DFT results

Crystal; Symmetry; Case; experimental value; Theory; Remark; Static εr
CaTlSeBr; R3m, #160; -; -; LDA; -; 10.8
LiSnBr3; P21/m; -; -; r2SCAN+D3(BJ)-ATM; -; 20.2
tetragonal scheelite lutetium orthoniobate; -; -; LuNbO4 (C2/c): static permittivity = 17.4 (ceramic, microwave frequency (GHz)); GGA-PBEsol; -; 23.2
BaSiP2O8; C2/m; at 1.5 GPa; -; r²SCAN; -; 7.7
CsCu2Cl2I; P2_1/m, #11; -; -; GGA-PBEsol; -; 6.9
MgIn2SeSTe2; P1, #1; -; -; GGA-PBEsol; doubtful; 11.1
n = 3 Ruddlesden–Popper Sr4Ti3O10; -; -1% (001) biaxial strain; unstrained Sr4Ti3O10 (Ruddlesden-Popper n=3, I4/mmm): static permittivity = 76.1 (ceramic, 300 K, dielectric measurement); r2SCAN+D3(BJ); -; 88.1
AgInI4; I-4; at 3 GPa; -; GGA-PBEsol; doubtful; 8.0
LuCoH6; R-3m, #166; +0.75% (0001) biaxial strain; -; GGA-PBEsol; -; 50.2
ordered BaGa2Se1.5S0.5Te2; Pm, #6; -; -; GGA-PBEsol; doubtful; 11.9
AgGaCl3Br; P1, #1; -; -; GGA-PBEsol; -; 5.4
T-yttrium orthoniobate; -; -; -; GGA-PBEsol; -; 21.0